Simulation summary

Ca4Ru6O19 (No. 197) by DFT-r2SCAN -> bulk modulus B 106 GPa
Na4Mn3Sb2O10 (No. 2) by r2SCAN+U -> bulk modulus B 100 GPa
CuAu-I ordered In0.5Ga0.5As by DFT-r2SCAN -> bulk modulus B 64 GPa
Cu2CdGeTe4 (I-42m) by DFT-r2SCAN -> bulk modulus B 51 GPa
Cu2BeSiTe4 (No. 121) by r2SCAN+rVV10 -> bulk modulus B 62 GPa
Ti4TaC4 (No. 87) by r2SCAN+rVV10 -> bulk modulus B 231 GPa
alpha-quartz-type ferric orthophosphate by DFT-r2SCAN -> bulk modulus B 25 GPa [observed: bulk modulus 24.2 GPa (high-pressure neutron powder diffraction)]
Hf3Ti2Al3 (No. 193) by DFT-r2SCAN -> bulk modulus B 120 GPa